DFT results

QSGW with the vertex run on orthorhombic Cu3AsS4 finished: Eg^dir (QSGW + vertex) = 0.92 eV; vs experimental value: smallest direct gap = 1.44 eV (optical and photocurrent spectra)